Benchmark for K9Sm3Si12O32F2 (P-1)

Volume. Calculations give 15.39 Å³/atom with DFT (r2SCAN). Measurements give 15.42 Å³/atom (294 K, diffraction).